Computed values

Task: estimate the PBEsol+SOC result for a (110)-oriented FePdNi4 surface [C2/m, No. 12] (film 6.4 angstroms in thickness).
Answer: D(E) averaged from about 0.2 eV below to about 0.2 eV above EF 1.274 states/eV per atom, highest spin magnetic moment among all atomic sites 2.903 μB and maximum absolute local orbital moment 0.087 μB

Q: What does hybrid DFT (HSE06) give for a sulfur atom occupying an oxygen lattice site in Ba2ScAuO6 [Fm-3m, No. 225] (sublattice concentration 1/24)?
A: The calculated max. energy gap near EF is 2.081 eV and the calculated gap between the highest occupied and lowest unoccupied levels is 2.081 eV.

Task: estimate the DFT-PBEsol result for Ga5PAs4 [I-4m2, No. 119].
Answer: second-order elastic constant C13 51.28 GPa, second-order elastic constant C33 113.9 GPa, second-order elastic constant C44 56.92 GPa, VRH Poisson's ratio 0.242, empirically predicted hardness HV 6.802 GPa and longitudinal sound speed in the polycrystalline material 5.093 km/s

Task: estimate the HISS result for the (010) surface of HgZn4SeTe4 [Cm] (6.4 Å film).
Answer: calculated E_gap 2.7 eV

Q: What does SevenNet-l3i5 (machine-learned potential) give for Zr2Ni2Li [P4/mbm, No. 127]?
A: The second-order elastic constant C44 is 40.42 GPa, the highest Γ-point phonon frequency of the simulation cell is 361.2 cm⁻¹, the VRH Poisson's ratio is 0.382, the longitudinal sound speed in the polycrystalline material is 5.069 km/s, the transverse acoustic velocity vT in polycrystalline form is 2.213 km/s and the θD from elastic constants is 291.1 K.

Q: What does SCAN+rVV10 give for a (100)-oriented InAlS2 surface [I4/mcm, No. 140] (film 7.8 angstroms in thickness)?
A: The work function φ is 5.2 eV.

Q: What does r2SCAN+D4+SOC give for a (11-20)-oriented LaOH surface [R-3m, No. 166] (film 10.0 angstroms in thickness)?
A: The surface energy γ is 1.0 J/m^2.

Q: What does r2SCAN+rVV10 give for a neutral O interstitial in Nb3Cu [P4/nmm] (32-atom cell)?
A: The D(E) averaged from about 0.4 eV below to about 0.4 eV above EF is 0.721 states/eV per atom.

Q: What does OFR2 give for a neutral barium monovacancy in Ba2Ag6As5 [I4/mmm, No. 139] (26 atoms per supercell)?
A: The D(E) averaged from about 0.4 eV below to about 0.4 eV above EF is 0.301 states/eV per atom.

Task: estimate the hybrid DFT (HSE06) result for ullmannite-type IrBiSe.
Answer: heat of formation -0.4 eV/atom

Task: estimate the PET-OMat-S (machine-learned potential) result for a neutral indium monovacancy (site 1 of 4) in In4Ga2As5Sb [P1, No. 1] (24-atom cell, μi = μi(pure element)).
Answer: energy of formation 2.9 eV

Q: What does DFT-PBEsol give for a (010) film of ScAlO3 (about 8 Å thick (on the ordered crystal's own axes), with Y for the outermost Sc)?
A: The ionization potential (IP) is 4.9 eV.

Q: What does r2SCAN+D3(BJ)+SOC give for K substituting for Ba in Ba2ZnAl7 [P-4m2] (1 in 8) (remark: doubtful)?
A: The energy of substitution is 1.7 eV.

Task: estimate the DFT (r2SCAN) result for a neutral aluminum-on-indium antisite defect in MgInAl [P4/nmm, No. 129] (54-atom cell, μi = μi(pure element)).
Answer: energy of formation 0.3 eV

Task: estimate the hybrid DFT (HSE06) result for Sc2TiZn3 [P4/mmm] (remark: doubtful: it includes the strain energy of another functional's geometry).
Answer: heat of formation -0.3 eV/atom

Task: estimate the DFT (r2SCAN) result for a (10-10)-oriented V2Mo3Cr4 surface [P-3m1, No. 164] (film 10.9 angstroms in thickness).
Answer: D(E) averaged from about 0.2 eV below to about 0.2 eV above EF 0.682 states/eV per atom

Task: estimate the DFT (r2SCAN) result for a (111)-oriented CoPt3 surface [Pm-3m, No. 221] (film 11.1 angstroms in thickness) (remark: doubtful).
Answer: magnetic moment per atom 0.8 μB/atom

Q: What does MS1 give for the (001) surface of orthorhombic CaZrO3 [Pnma] (5.6 Å film)?
A: The calculated E_gap is 3.8 eV.

Task: estimate the DFT (r2SCAN) result for a (11-20)-oriented Nb4B2SnGe surface [P-6m2, No. 187] (film 6.5 angstroms in thickness).
Answer: surface energy γ 2.5 J/m^2

Task: estimate the hybrid DFT (HSE06) result for a zinc atom occupying a cadmium lattice site in AgCd2AlO4 [I-42m, No. 121] (sublattice concentration 1/8).
Answer: calculated max. energy gap near EF 1.415 eV and calculated gap between the highest occupied and lowest unoccupied levels 1.415 eV

Q: What does DFT-PBEsol give for a neutral Cu vacancy (next to 3 Cu, 8 Ni and 1 Ta) in TaNi6Cu5 [P2/m] (24-atom cell)?
A: The D(E) averaged from about 0.4 eV below to about 0.4 eV above EF is 0.773 states/eV per atom.

Q: What does DFT (r2SCAN) give for W3CrB4 [Imm2, No. 44]?
A: The heat of formation is -0.4 eV/atom.

Task: estimate the DFT-PBEsol result for a neutral gallium monovacancy (site 3 of 3) in Sr2ZnGa4Al3 [P-4m2, No. 115] (30-atom cell, μi = μi(pure element)).
Answer: energy of formation 1.6 eV

Q: What does DFT (r2SCAN) give for a silicon atom occupying a gallium lattice site in MgZrGa2 [P4/mmm, No. 123] (sublattice concentration 1/16)?
A: The D(E) averaged from about 0.4 eV below to about 0.4 eV above EF is 0.317 states/eV per atom.

Q: What does PET-OMat-S (machine-learned potential) give for a selenium atom occupying a phosphorus lattice site in CaRuFeP2 [I-4m2, No. 119] (sublattice concentration 1/10)?
A: The energy of substitution is 1.1 eV.

Task: estimate the hybrid DFT (HSE06) result for a (100)-oriented RbAuS2 surface [Cmcm, No. 63] (film 14.2 angstroms in thickness).
Answer: surface energy γ 0.2 J/m^2

Task: estimate the DFT-PBEsol result for an arsenic atom occupying a nitrogen lattice site (next to 4 Al) in Ga2Al3N4P [I-4m2, No. 119] (dopant: As, 25%).
Answer: D(E) averaged from about 0.4 eV below to about 0.4 eV above EF 0.097 states/eV per atom

Task: estimate the r2SCAN+SOC result for a neutral Zr vacancy (next to 4 Au, 4 In and 4 Zr) in Zr3Au2In [P4/mmm] (24-atom cell, from the pure elements) (remark: doubtful: it includes the strain energy of another functional's geometry).
Answer: energy of formation 2.0 eV

Task: estimate the r2SCAN+rVV10 result for Sn2S3 [P2_1/m, No. 11].
Answer: heat of formation -0.5 eV/atom
Experimentally, Sn2S3 (Pnma) has a formation enthalpy of -254 kJ/mol (at 298 K, by Knudsen effusion).

Q: What does hybrid DFT (HSE06) give for a neutral lanthanum monovacancy (14-fold site) in La3Rh2 [R-3, No. 148] (30 atoms per supercell)?
A: The D(E) averaged from about 0.4 eV below to about 0.4 eV above EF is 0.576 states/eV per atom.

Task: estimate the HISS result for a (101)-oriented CaSc4Zn5 surface [P4/mmm, No. 123] (film 13.2 angstroms in thickness) (remark: doubtful: it includes the strain energy of another functional's geometry).
Answer: surface energy γ 1.5 J/m^2

Q: What does hybrid DFT (HSE06) give for a (10-10)-oriented NaTl2CrCl6 surface [P-3m1, No. 164] (film 6.0 angstroms in thickness)?
A: The ionization potential (IP) is 7.4 eV.